{"formula": "MoNb2CN2", "sg": "I4/mmm", "xc": "GAM", "DOS near EF (about ±0.2 eV) [states/eV per atom]": 0.513}
{"formula": "tetragonal TiPtHg", "sg": "#129", "case": "in the TiPtAu lattice", "xc": "DFT-PBEsol", "DOS near EF (about ±0.2 eV) [states/eV per atom]": 0.930}
{"formula": "tetragonal Mo₂Ru₃Al", "sg": "#123", "xc": "rev-vdW-DF2", "DOS near EF (about ±0.2 eV) [states/eV per atom]": 0.915}
{"formula": "orthorhombic chromium tetraboride (CrB₄)", "sg": "#71", "case": "+1.6% axial strain along [100] at fixed cross-section", "xc": "DFT (r2SCAN)", "DOS near EF (about ±0.2 eV) [states/eV per atom]": 0.120, "strain energy per atom [meV atom⁻¹]": 2.899, "longitudinal stress in uniaxial tension (+) or compression (−) [GPa]": 7.714}
{"formula": "tetragonal CsF₂", "sg": "#139", "case": "sheared by +1.8% between the [110] and [001] axes", "xc": "DFT (r2SCAN)", "DOS near EF (about ±0.2 eV) [states/eV per atom]": 0.595, "average vF [10⁵ m/s]": 3.920, "strain energy per atom [meV atom⁻¹]": 0.200, "τ [GPa]": 0.166}
{"formula": "cubic Fe₃Ge", "sg": "#221", "case": "under biaxial strain of +1.6% in the (001) plane", "xc": "DFT-PBEsol", "DOS near EF (about ±0.2 eV) [states/eV per atom]": 0.775, "average vF [10⁵ m/s]": 2.382, "spin polarization around the Fermi energy [%]": -63.86, "maximum local spin moment [Bohr magnetons]": 2.250, "strain energy per atom [meV atom⁻¹]": 2.454, "half-trace of the in-plane stress tensor (compression negative) [GPa]": 2.010, "experiment": "unstrained Fe3Ge (Pm-3m): ordered moment 2.2 μB (for Fe, by magnetisation measurements)"}
{"formula": "trigonal MgYIr₂Ga₂", "sg": "#164", "case": "under biaxial strain of +2% in the (0001) plane", "xc": "DFT (r2SCAN)", "DOS near EF (about ±0.2 eV) [states/eV per atom]": 0.275, "strain energy per atom [meV atom⁻¹]": 12.01, "half-trace of the in-plane stress tensor (compression negative) [GPa]": 5.072}
{"formula": "Zn4SeTe3", "sg": "Cmmm", "xc": "r²SCAN+SOC", "DOS near EF (about ±0.2 eV) [states/eV per atom]": 0.367}
{"formula": "rhombohedral BaScPdCd", "sg": "#160", "xc": "DFT (r2SCAN)", "DOS near EF (about ±0.2 eV) [states/eV per atom]": 0.970, "average vF [10⁵ m/s]": 2.725}
{"formula": "tetragonal Ti₂NiAu", "sg": "#99", "case": "(100)-plane biaxial strain: +2.4%, cell clamped out of plane", "xc": "DFT-PBEsol", "DOS near EF (about ±0.2 eV) [states/eV per atom]": 0.791, "average vF [10⁵ m/s]": 2.788, "strain energy per atom [meV atom⁻¹]": 17.59, "half-trace of the in-plane stress tensor (compression negative) [GPa]": 7.498}
{"formula": "tetragonal Zn₅Cu₄", "sg": "#139", "case": "at 16 GPa", "xc": "hybrid DFT (HSE06)", "DOS near EF (about ±0.2 eV) [states/eV per atom]": 0.168}
{"formula": "cubic Mg₂NiPd", "sg": "#225", "case": "in the Mg₂NiCu lattice", "xc": "DFT-PBEsol", "DOS near EF (about ±0.2 eV) [states/eV per atom]": 0.512, "average vF [10⁵ m/s]": 5.754, "maximum local spin moment [Bohr magnetons]": 0.000, "Drude plasma energy ħω_p averaged over directions [eV]": 6.653, "ρ × λ (directional average) [10⁻¹⁶ Ω m²]": 7.863}
{"formula": "Ta2VCo2Ru", "sg": "C2/m", "xc": "PBEsol+SOC", "DOS near EF (about ±0.2 eV) [states/eV per atom]": 1.072}
{"formula": "A15 V3Ga", "sg": "Pm-3n", "case": "+1.5% biaxial strain in the (001) plane", "xc": "DFT (r2SCAN)", "DOS near EF (about ±0.2 eV) [states/eV per atom]": 1.578, "strain energy per atom [meV atom⁻¹]": 1.921, "half-trace of the in-plane stress tensor (compression negative) [GPa]": 2.470}
{"formula": "Ti2Mo2C3", "sg": "C2/m", "case": "+2.25% biaxial strain in the (001) plane", "xc": "AM05", "DOS near EF (about ±0.2 eV) [states/eV per atom]": 0.396, "strain energy per atom [meV atom⁻¹]": 17.18, "half-trace of the in-plane stress tensor (compression negative) [GPa]": 10.41}
{"formula": "tetragonal VIr₂Rh", "sg": "#123", "case": "under biaxial strain of -2% in the (110) plane", "xc": "DFT-PBEsol", "DOS near EF (about ±0.2 eV) [states/eV per atom]": 0.524, "average vF [10⁵ m/s]": 5.005, "strain energy per atom [meV atom⁻¹]": 25.89, "half-trace of the in-plane stress tensor (compression negative) [GPa]": -15.86}